Simulation summary

Compound & Space group & System & experimental value & Theory & Remark & Result \\
\hline
Y2CI2 & P-3m1 & - & - & r²SCAN+rVV10 & doubtful: it includes the strain energy of another functional's geometry & E_f -1.40 eV/atom \\
monoclinic W2MoCo2Ni7 & C2/m, monoclinic & -4.5% (010) biaxial strain, out-of-plane dimension fixed & - & PBEsol & - & mean density of states in a window of roughly ±0.4 eV centred on E_F 0.931 states/eV per atom; E_strain 100.5 meV/atom; half-trace of the in-plane stress tensor (compression negative) -34.76 GPa \\
orthorhombic Ta5Ni & Cmmm, orthorhombic & - & - & PBEsol+DMFT & - & calculated E_g 0.00 eV \\
rhombohedral Hf2Nb2WC5 & R3m, rhombohedral & under biaxial strain of -0.8% in the (0001) plane & - & MACE-MPA-0 (machine-learned potential) & - & atomic volume 11.5 Å3/atom \\
tetragonal Mg4GaSn5 & P4/mmm, tetragonal & - & - & PET-OMAD-S (machine-learned potential) & - & bulk modulus 48 GPa \\
RhNiAgRu3 & Amm2 & - & - & PBEsol & - & mean density of states in a window of roughly ±0.2 eV centred on E_F 1.527 states/eV per atom \\
tetragonal Ca5In4Al & P4/mmm, tetragonal & - & - & PBEsol & - & bulk modulus 39 GPa \\
tetragonal BaCrO4 (barium chromate) & I41/a, tetragonal & - & BaCrO4 (Pnma): volume = 15.38 Å³/atom (diffraction) & r2SCAN & - & atomic volume 15.7 Å3/atom \\
orthorhombic Ba4NiAgO8 & Cmmm, orthorhombic & - & - & SevenNet-0 (machine-learned potential) & - & atomic volume 16.2 Å3/atom \\
Hf2Zr2Pt3Au & P1 & - & - & r2SCAN & - & calculated E_g 0.00 eV \\
rhombohedral BFO & R3c, rhombohedral & under biaxial strain of -1% in the (11-20) plane & - & r2SCAN & - & effective mass of electrons 3.32 mₑ \\
MgHgCdS3 & P3m1 & on the lattice of MgHgZnS3 & - & LDA (VWN) & - & calculated lowest direct bandgap 0.727 eV \\
tetragonal HfAu4 & I4/mmm, tetragonal & - & - & SevenNet-l3i5 (machine-learned potential) & - & atomic volume 18.9 Å3/atom \\
cubic V3Mo5 & Im-3m, cubic & - & - & PBEsol & - & isotropic Poisson ratio (VRH) 0.333; longitudinal acoustic velocity (polycrystalline average) 6.467 km/s; shear sound speed (polycrystalline) 3.237 km/s; Debye temperature from elastic constants 444.6 K \\
tetragonal LaPtPb2Si & I4mm, tetragonal & -2.4% uniaxial strain parallel to [110] & - & optB88-vdW & - & atomic volume 25.7 Å3/atom \\
tetragonal Ca2NiAu3Ga4 & P-4m2, tetragonal & under biaxial strain of +3.6% in the (100) plane & - & r²SCAN+rVV10 & doubtful & mean density of states in a window of roughly ±0.2 eV centred on E_F 0.483 states/eV per atom; E_strain 17.30 meV/atom \\
rhombohedral KUF6 & R-3, rhombohedral & - & KUF6 (C2/m): formation enthalpy = -2715 kJ/mol (298.15 K, solution calorimetry) & SevenNet-0 (machine-learned potential) & - & E_f -3.40 eV/atom \\
tetragonal Ba2Fe2OSe2H2 & I4/mmm, tetragonal & - & - & PBEsol & - & shear sound speed (polycrystalline) 2.354 km/s; Debye temperature from elastic constants 297.7 K \\
tetragonal Ca5PdAg4 & P4/mmm, tetragonal & - & - & LDA & - & E_f -0.39 eV/atom \\
orthorhombic Li2MgI4 & Cmmm, orthorhombic & - & - & SCAN+rVV10 & - & atomic volume 29.9 Å3/atom \\
orthorhombic Sr4Hg3Ga & Pmm2, orthorhombic & - & - & PBEsol & without LO-TO splitting & top zone-centre optical mode 132 cm⁻¹ \\
NaLa2TaO6 & P21/c & +2.4% biaxial strain in the (100) plane & - & r2SCAN & doubtful & hole effective mass (harmonic mean over directions) 3.130 mₑ \\
trigonal Hf4MoS8Te2 & P3m1, trigonal & - & - & r²SCAN+rVV10 & without LO-TO splitting & top zone-centre optical mode 337 cm⁻¹ \\
orthorhombic Ag3TeSe4 & Imma, orthorhombic & - & - & PBEsol & - & E_f -0.05 eV/atom \\